Calculated properties

PBE+D3(BJ) predicts that WSeS in P$\bar{6}$m2 has an atomic volume of 19 Å³ per atom. AM05 gives MgTiSe$_3$ in Cm a density of states within about 0.2 eV of the Fermi energy of 0.136 states/eV per atom. rev-vdW-DF2 gives TiPt$_4$Te$_6$Se$_4$ in P3m1 a ΔH$_f$ of -0.4 eV per atom. MACE-MPA-0 (machine-learned potential) predicts that RbCaCl3 in Pm-3m has a bulk modulus B of 24 GPa. PW91 predicts that rutile MnF2 in P42/mnm (+1.2% biaxial strain in the (001) plane) (remark: not the ground state) has a net magnetic moment μ of 1.7 μB/atom. DFT (PBE) predicts that B20 MnSi in P2$_1$3 has a mass density of 5.984 g/cm³, a mean distance to the closest neighbouring atom of 2.279 Å, an a-axis lattice constant of 4.517 Å and an average distance from the Si site to its 13 nearest neighbors of 2.594 Å. As measured, it has a density of 5.9 g/cm³ (cubic) and a = 4.556 Å (B20 cubic, 300 K). DFT (PBE) predicts that GeOSe in P2$_1$3 (remark: doubtful) has a density of states within about 0.4 eV of the Fermi energy of 0.147 states/eV per atom. DFT (PBEsol) predicts that MnWSb$_2$ in P$\bar{3}$m1 (at 1.5 GPa) (remark: doubtful: it relaxed to a cell whose proportions differ from the given one's by over 8%) has an atomic volume of 19 Å³ per atom. DFT (PBE) predicts that a free-standing 2D crystal of Zr$_3$SSe$_5$ has a mean distance to the closest neighbouring atom of 2.652 Å, a height difference Δz between the highest and lowest atoms of 3.207 Å, an a-axis lattice constant of 3.774 Å, a b lattice parameter of 19.60 Å and an average distance from the Zr site to its 6 nearest neighbors of 2.680 Å. DFT-LDA predicts that WMoN2 in P3m1 (+0.5% biaxial strain in the (0001) plane) has an atomic volume of 10 Å³ per atom. DFT (PBE) gives MgCd$_3$Se$_4$ in Amm2 (uniaxially strained by -3% along [100]) an atomic volume of 29 Å³ per atom. DFT (PBEsol) predicts that PdCoOS in R3m has a ΔH$_f$ of -0.6 eV per atom. r2SCAN meta-GGA gives PbZrO$_3$ in Amm2 an electron effective mass of 0.36 m0. DFT-LDA predicts that PrMn3C2 in P6/mmm (cell parameters taken from PrRu3C2) (remark: doubtful) has a density of states within about 0.2 eV of the Fermi energy of 2.054 states/eV per atom. DFT (PBE) predicts that Si$_3$C$_2$Ge in I$\bar{4}$m2 has an a-axis lattice constant of 3.282 Å, a c of 14.92 Å, a mass density of 3.739 g/cm³ and a mean distance to the closest neighbouring atom of 2.002 Å. DFT (PBEsol) predicts that CdZnO$_2$ in R3m has an a-axis lattice constant of 3.366 Å, a c of 17.02 Å, a mass density of 6.258 g/cm³, a mean distance to the closest neighbouring atom of 2.018 Å, a minimum first-shell distance around Zn of 1.937 Å and a distance from Zn to its farthest first-shell neighbor of 2.032 Å. DFT (PBE) gives Ba$_3$ZnP$_2$O in P4/mmm (remark: without LO-TO splitting) a highest Γ-point phonon frequency of 414 cm^-1. DFT (PBEsol) gives LaRu$_2$Ge$_2$ in I4/mmm ((110) plane strained biaxially by +2%) an a-axis lattice constant of 4.288 Å, a c of 10.25 Å, a mass density of 8.570 g/cm³, a mean distance to the closest neighbouring atom of 2.611 Å, a minimum first-shell distance around La of 3.296 Å and a distance from La to its farthest first-shell neighbor of 3.728 Å. As measured, unstrained LaRu2Ge2 (CeAl2Ga2 type, I4/mmm) has a = 4.288, c = 10.133 Å. DFT (PBEsol) predicts that Ba2FeVO6 in Pmm2 (-1.5% biaxial strain in the (100) plane) has an a-axis lattice constant of 3.887 Å, a b lattice parameter of 7.923 Å, a c of 3.898 Å, a mass density of 6.604 g/cm³, a mean distance to the closest neighbouring atom of 2.040 Å and a minimum first-shell distance around V of 1.749 Å. DFT-LDA predicts that a free-standing 2D crystal of KI (at the lattice parameters of TlI) has an ionization potential (IP) of 5.8 eV. PW91 gives YFe5 in P6/mmm a density of states within about 0.2 eV of the Fermi energy of 0.880 states/eV per atom, a spin polarisation near the Fermi level of 2.21 % and a maximum atom-resolved spin moment of 1.977 Bohr magnetons. PBE+U gives LiCu$_2$NiF$_7$ in C2/c a net magnetic moment μ of 0.0 μB/atom. r2SCAN meta-GGA predicts that Cu has an atomic volume of 11 Å³ per atom. Experimentally, it has a volume of 11.81 Å³/atom (diffraction). PBE+D3(BJ) gives rhombohedral LaAlO3 in R-3c a calculated band gap of 4.0 eV. Measurements on LaAlO3 (R-3c) find a band gap of 5.6 eV (single crystal, optical measurement). HSE06@PBE predicts that orthorhombic tridymite (SiO$_2$) in C222$_1$ has a calculated band gap of 7.4 eV. In experiments on SiO2 (amorphous), the band gap is 8.8 eV (photoconductivity threshold taken as the gap). DFT (PBE) gives Li$_4$ZrS$_3$O in Cmc2$_1$ (uniaxially strained by -0.8% along [100]) a distance from O to its farthest first-shell neighbor of 2.116 Å and a mean lateral strain ε$_{lat}$ of 0.203 %. DFT (PBEsol) predicts that ScN in Fm$\bar{3}$m (uniaxially strained by +1% along [111]) has a calculated band gap of 0.0 eV. As measured, unstrained ScN (Fm-3m) has a band gap of 0.9 eV. DFT (PBE) predicts that BaTiPCl in R3m (at the lattice parameters of BaHfPCl) has an average Fermi velocity of 1.298 10⁵ m/s. DFT (PBE) gives HfTi$_3$Si$_3$Ge in Pm (under biaxial strain of +3.6% in the (010) plane, other dimensions fixed) a density of states within about 0.2 eV of the Fermi energy of 0.368 states/eV per atom, a strain energy per atom of 37.56 meV per atom and an average of the two in-plane principal stresses (tension taken as positive) of 9.790 GPa. PET-OMat-S (machine-learned potential) gives GaAl3N4 in P-43m (+0.8% biaxial strain in the (001) plane) a strain energy per atom of 1.253 meV per atom and an average of the two in-plane principal stresses (tension taken as positive) of 2.243 GPa. r2SCAN meta-GGA gives 10H-ZnS in P63mc (started as P63mc (form 1)) an a-axis lattice constant of 3.809 Å, a c of 31.11 Å, a mass density of 4.139 g/cm³, a mean distance to the closest neighbouring atom of 2.332 Å and a shortest Zn–X distance (X any atom) of 2.332 Å. When it is measured, a = 3.824, c = 31.2 Å (wurtzite 10H). When ZnS (phase not stated) is measured, the density is 4 g/cm³ (pigment). r2SCAN meta-GGA gives Li$_3$SrAlTe$_4$ in P$\bar{4}$3m (under biaxial strain of +2% in the (001) plane, other dimensions fixed) a reciprocal of the direction-averaged inverse hole effective mass of 0.849 m0.